DFT results

## CsRb4GeO3(NH)(NH2) (P-1)
B3LYP results
theoretical E_g: 3.21 eV

## In₂Ge₃Sb₂ (#143)
r2SCAN+rVV10 results
mean atomic volume: 29.8 Å³/atom

## Rb₃Fe₂GaO₆ (#4)
HSE06 results
theoretical lowest direct bandgap: 4.49 eV

## (0001) Li₃GeS₂ surface (#164)
r2SCAN results
surface energy: 0.16 J/m²

## SnGe₇P₁₆ (#6)
r2SCAN results
mean atomic volume: 23.1 Å³/atom

## Al₂V₂S₅ (#166)
HSE06 results
theoretical lowest direct bandgap: 1.75 eV

## Cu2MnTiO6 (P1)
r2SCAN+U results
theoretical lowest direct bandgap: 0.84 eV

## (101̄1) PdTe₆O₁₃ surface (#148)
r2SCAN+rVV10 results
surface energy: 0.71 J/m²

## FeCrF7 (I4/m)
r2SCAN+U+rVV10 results
density: 3.68 g/cm3
ΔE vs. competing phases: 19 meV per atom

## TiNbC₂ (#166)
r2SCAN results
total magnetic moment per atom: 0.00 μ_B/atom

## (1 0 2̄) V₈WGe surface (#10)
r2SCAN results
WF: 4.19 eV

## Nb₄Ge₃ (#193)
r2SCAN results
theoretical E_g: 0.00 eV

## PbBiOF3 (P4/nmm), (203) surface
r2SCAN results
surface energy: 0.33 J/m²

## Ti₂SnO₄ (#88)
r2SCAN+U+rVV10 results
density: 5.05 g/cm3
ΔE vs. competing phases: 332 meV per atom

## VCuSi (#51)
r2SCAN results
heat of formation: -0.28 eV atom⁻¹

## MgBeAlNbN4 (Pc)
HSE06 results
theoretical lowest direct bandgap: 4.57 eV
theoretical band gap with SOC: 4.21 eV

## SrF2 (Amm2)
r2SCAN results
density: 4.76 g/cm3
ΔE vs. competing phases: 31 meV per atom
energy of cohesion: 5.39 eV atom⁻¹
experiment: SrF2 (CaF2 type, Fm-3m): density = 4.18 g/cm³; SrF2 (Fm-3m): cohesive energy = 5.28 eV per atom (heats of formation)

## Nb₂SiO₅ (#12)
r2SCAN results
density: 5.32 g/cm3
ΔE vs. competing phases: 52 meV per atom
energy of cohesion: 6.67 eV atom⁻¹

## Rb₃Cu₂Br₃Cl₆ (#167)
r2SCAN results
bulk modulus K: 13 GPa

## CuPdO₂ (#10)
r2SCAN+U results
total magnetic moment per atom: 0.00 μ_B/atom

## Cu₆NiAl₇Te₁₄ (#115), u: 6.5, double counting: fixed, bands: pbesol, kelvin: 600
PBEsol+DMFT at 600 K with U = 6.5 eV and a fixed double counting results
percentage of magnetic-ion-derived states at the poorer edge of the DMFT gap E_g, reported as 0 if E_g is zero or set by a wide band: 20 %

## Ta₇Bi (#129), without spin polarization
r2SCAN+rVV10 results
mean atomic volume: 19.5 Å³/atom

## Fe₅B₂P (#140)
r2SCAN results
largest atomic magnetic moment: 2.57 μB
magnetization: 1.67 T
magnitude of the spin polarization at the Fermi level: 50 %
energy of the lowest non-ferromagnetic order relative to the ferromagnetic state: 14 meV per magnetic atom
experiment: ordered moment = 1.73 μB (tetragonal, for Fe, magnetization), net moment = 1.07 μB/atom (with about 12% of the phosphorus replaced by boron, at 2 K, by magnetometry, on a single crystal)

## SrIn₂Bi (#123)
r2SCAN results
shear modulus: 16 GPa
elastic modulus: 42 GPa

## Fe2GaVO6 (P1)
r2SCAN+U results
heat of formation: -2.00 eV atom⁻¹

## Y₃MgSn₂ (#62)
r2SCAN results
heat of formation: -0.66 eV atom⁻¹

## RuPoBr₆ (#1)
r2SCAN+rVV10 results
remark: without spin-orbit coupling
theoretical E_g: 0.16 eV

## VNiGe (#62)
PBEsol results
heat of formation: -0.40 eV atom⁻¹

## SrAl₃B (#47)
r2SCAN results
total magnetic moment per atom: 0.00 μ_B/atom

## Mg₂TaO₄ (#1)
r2SCAN results
heat of formation: -2.91 eV atom⁻¹

## Ni₅Pt₇ (#123)
r2SCAN results
heat of formation: -0.12 eV atom⁻¹

## LiCaSeI (P63mc)
r2SCAN results
total magnetic moment per atom: 0.00 μ_B/atom